Computed values

1. trigonal GaBNP (P3m1): DFT-PBE volume 12.0 Å³/atom
2. tsumoite (BiTe), under biaxial strain of -2% in the (0001) plane: GFN1-xTB (tight binding) volume 30.6 Å³/atom; vs experiment: unstrained BiTe (P-3m1): volume = 33.94 Å³/atom (diffraction)